{"compound": "Mn3WO6", "space_group": "R3", "method": "r2SCAN meta-GGA", "highest spin magnetic moment among all atomic sites [μB]": 4.266, "measured": "ordered moment 4.4 μB (Ni3TeO6-type, for Mn, 5 K, neutron powder diffraction)"}